revTPSS run on orthorhombic MnO4Se [Cmcm], biaxial ε∥ = -2.25%, (001) plane finished: maximum site-projected spin moment = 4.465 Bohr magnetons; vs experimental value: unstrained MnO4Se (α, NiSO4 type, Cmcm): ordered moment = 4.76 μB (for Mn, 5 K, neutron diffraction)
r2SCAN meta-GGA run on triclinic CrK2O9Si3 [P1] finished: maximum site-projected spin moment = 2.080 Bohr magnetons
r2SCAN meta-GGA run on orthorhombic CrMnO8Sb2 [Cmmm], strained +0.75% in shear between [010] and [100] finished: maximum site-projected spin moment = 3.708 Bohr magnetons, E_strained − E_unstrained = 0.073 meV atom⁻¹, shear stress component = 0.286 GPa
rMGGAC run on MnPdPtO6 [P-31m] (remark: not the ground state) finished: maximum site-projected spin moment = 3.093 Bohr magnetons
HSE06 hybrid DFT run on tetragonal Fe3GaTl2 [P4/mmm] finished: maximum site-projected spin moment = 3.026 Bohr magnetons
AM05 run on CrPd6Zn [P4/mmm], spins up-up-down finished: maximum site-projected spin moment = 2.480 Bohr magnetons
MS-B86bl run on hexagonal Cl3CoTl [P6_3/mmc], parallel (FM) spin order finished: maximum site-projected spin moment = 2.581 Bohr magnetons
DFT (PBEsol) run on cubic C2Co6GaMg [Fm-3m], AFM, alternating (111) planes finished: maximum site-projected spin moment = 0.000 Bohr magnetons, ΔE vs. the FM-initialized calculation = 1.55 meV per Co atom
DFT-LDA run on calcite-type BFeO3 finished: maximum site-projected spin moment = 4.007 Bohr magnetons; vs experimental value: ordered moment = 4.7 μB (for Fe, 77 K)
PBEsol+U run on tetragonal CoO6Ta2 [P4_2/mnm] finished: maximum site-projected spin moment = 2.651 Bohr magnetons
PBEsol+SOC run on monoclinic BiMn2Na3O6 [C2/m], pressure: 15 GPa finished: maximum site-projected spin moment = 3.403 Bohr magnetons, magnitude of the largest atomic orbital magnetic moment = 0.001 Bohr magnetons
HSE06 hybrid DFT run on trigonal CoMgO6Zn4 [P3] finished: maximum site-projected spin moment = 2.657 Bohr magnetons
r2SCAN meta-GGA run on rhombohedral F6IrZn [R-3] finished: maximum site-projected spin moment = 0.755 Bohr magnetons
DFT (PBEsol) run on hexagonal BaCF2MnO3 [P6_3/m], spin-polarized, FM finished: maximum site-projected spin moment = 4.197 Bohr magnetons
HSE06 hybrid DFT run on cubic F6In2MnZn [Fm-3m], under uniaxial strain of -3% in the [110] direction finished: maximum site-projected spin moment = 4.437 Bohr magnetons
HSE06 hybrid DFT run on triclinic C6H23N3NiO7Se [P-1] finished: maximum site-projected spin moment = 1.732 Bohr magnetons
r2SCANh run on Cu2CrGaO4 [P-3m1], spins up-up-down finished: maximum site-projected spin moment = 2.876 Bohr magnetons, total energy with respect to the solution started from parallel spins = -8.948 meV per Cr atom
PBEsol+U run on triclinic Cd2CuC10N4O8H14Cl4 [P-1] finished: maximum site-projected spin moment = 0.757 Bohr magnetons
DFT-LDA run on CrNiF6 [R-3], -3% biaxial strain in the (0001) plane (remark: doubtful: the run may have ended in a false, metastable or unconverged electronic or spin state) finished: maximum site-projected spin moment = 0.000 Bohr magnetons
DFT (PBEsol) run on ilmenite NiO3Ti, R-3 site ordering, fraction of unlike pairs = 25% finished: maximum site-projected spin moment = 1.485 Bohr magnetons; vs experimental value: NiO3Ti (R-3): ordered moment = 2.25 μB (powder, for Ni, neutron diffraction)
HSE06 hybrid DFT run on YFeO3 [R-3c] finished: maximum site-projected spin moment = 4.250 Bohr magnetons
r2SCAN meta-GGA run on triclinic Br3ClFeNa [P1] finished: maximum site-projected spin moment = 3.835 Bohr magnetons
DFT (PBEsol) run on tetragonal Cl4Li2Mn [I-42m], biaxial ε∥ = +1.6%, (001) plane finished: maximum site-projected spin moment = 4.331 Bohr magnetons, spin-orbit-induced magnetic anisotropy energy (positive for an easy axis) = -0.002 meV atom⁻¹, Ku = -0.014 MJ/m³, orbital moment of the most magnetic element = 0.003 Bohr magnetons, E_strained − E_unstrained = 0.207 meV atom⁻¹, average in-plane stress (σxx + σyy)/2 (tensile > 0) = 0.140 GPa
HSE06 hybrid DFT run on monoclinic MnPSe4 [C2/m] finished: maximum site-projected spin moment = 3.521 Bohr magnetons
DFT (PBEsol) run on cubic MoS4Tl4 [P-43m] (remark: doubtful) finished: maximum site-projected spin moment = 0.165 Bohr magnetons
N12-SX run on tetragonal CuF5Fr2 [P4/mmm] finished: maximum site-projected spin moment = 1.265 Bohr magnetons
rSCAN run on tetragonal HO2PbV [P4/mmm] finished: maximum site-projected spin moment = 1.696 Bohr magnetons
rev-vdW-DF2 run on rhombohedral Cl3Mn [R-3] finished: maximum site-projected spin moment = 3.673 Bohr magnetons
HSE06 hybrid DFT run on In2PbFeCl6 [R-3], -2.4% uniaxial strain along [11-20], other dimensions held finished: maximum site-projected spin moment = 3.610 Bohr magnetons
DFT-LDA run on VTe2 [P63mc], at 2 GPa (remark: doubtful) finished: maximum site-projected spin moment = 0.000 Bohr magnetons
HSE06 hybrid DFT run on PuGa3 [Pm-3m] (remark: doubtful: the result may have an error that comes from the set-up or the analysis) finished: maximum site-projected spin moment = 5.230 Bohr magnetons
HSE06 hybrid DFT run on tetragonal HfNiO6Sr2 [P4/mmm], biaxial ε∥ = -2.25%, (110) plane finished: maximum site-projected spin moment = 0.920 Bohr magnetons